Computed values

* YSe (space group P63mc): r2SCAN crystallographic density Dx 4.377 g/cm³, nearest-neighbor distance averaged over all atoms 2.769 angstrom, a 4.237 angstrom, c-axis lattice parameter 8.191 angstrom, minimum nearest-neighbour distance for Y 2.769 angstrom
* InAu5S4 (space group P-1): PET-OMat-S (machine-learned potential) bulk modulus 33 GPa
* AlWS4 (space group Pmmm): r2SCAN computed bandgap 0.00 eV
* SnCaC2O6 (space group R-3): MACE-MPA-0 (machine-learned potential) volume 13.6 A^3/atom
* C4I2F6Te (space group C2/c): rVV10 lowest optical-branch frequency at the BZ center (negative for an imaginary mode) 21.85 1/cm
* IrPt2PdSi4 (space group Pm): PBEsol volume 14.6 A^3/atom
* ordered YTa0.5Nb0.5O4 (space group P2): optB88-vdW average electron effective mass 3.55 mₑ
* ordered LaScHf0.5Zr0.5Pt2 (space group C222), +4.5% [100]/[001] shear strain: LDA DOS within ~0.2 eV of EF 0.871 states/eV per atom
* Co6TaTi (space group Fm-3m): PET-OMat-S (machine-learned potential) (remark: without LO-TO splitting) ω_max(Γ) 273 1/cm
* phenanthrene (C14H10): SOGGA (remark: doubtful) average electron effective mass 3.17 mₑ
* C2H5N3O3 (space group Cc), at 1 GPa: HISS computed bandgap 5.24 eV
* BTe3O3F15 (space group P6_3/m), biaxial ε∥ = -1.5%, (0001) plane: PET-OMAD-S+D3(BJ) (machine-learned potential) volume 14.8 A^3/atom; vs experiment: unstrained BTe3O3F15 (P63/m): volume = 15.40 Å³/atom (diffraction)
* Mn3HgSe3Te (space group P3m1): PET-OMat-S (machine-learned potential) (remark: not the ground state; without LO-TO splitting) ω_max(Γ) 203 1/cm
* ordered IrGa0.2Al0.8 (space group P4/mmm): PET-OMat-S (machine-learned potential) lowest optical-branch frequency at the BZ center (negative for an imaginary mode) 55.98 1/cm
* Ti3W3Al2C4 (space group P3m1), +1.6% uniaxial strain along [0001]: r2SCAN mean transverse strain ε_trans -0.380 %
* ordered NiPdSb0.5As0.5 (space group P4mm): BLYP DOS within ~0.2 eV of EF 0.754 states/eV per atom
* ReLi2Cl6 (space group P-31m): rVV10 (remark: not the ground state) shear modulus (VRH average) 9.81 GPa, polycrystalline Young's modulus (Hill) 25.17 GPa, C11 50.41 GPa, C12 14.34 GPa, C13 6.55 GPa, C33 27.77 GPa
* niobium monoarsenide (NbAs) (space group I4_1md), uniaxial strain ∥ [110]: -2.25%: r2SCAN elastic strain energy 9.634 meV per atom, σ (uniaxial, tension positive) -7.764 GPa
* CoRuIrMgC (space group Pmmm): PBEsol DOS within ~0.2 eV of EF 0.700 states/eV per atom, shear modulus (VRH average) 140.9 GPa, polycrystalline Young's modulus (Hill) 354.3 GPa, ν (Hill average) 0.258, polycrystalline longitudinal elastic wave velocity vl 6.371 km s⁻¹, transverse acoustic velocity vT in polycrystalline form 3.641 km s⁻¹
* WMg4Te3O16 (space group C2), biaxial ε∥ = -3%, (001) plane: HSE06 d_max from Te to its first coordination shell 1.995 angstrom, out-of-plane strain ε⊥ for the (001) orientation 1.755 %
* α-PbF2 (space group Pnma): evGW@r2SCAN computed bandgap 7.06 eV; vs experiment: PbF2 (CaF2 type, Fm-3m): band gap = 5.0 eV (approximate)
* ordered K0.5Na0.5NbO3 (space group Pmm2): AM05 (remark: doubtful) hole effective mass (harmonic mean over directions) 1.573 mₑ
* FeLiS2 (space group I-42d): HSE06 E_f -0.96 eV/atom
* Zn2Cu2Ca3P4 (space group P-3m1): PBEsol volume 18.2 A^3/atom; vs experiment: volume = 18.71 Å³/atom (diffraction)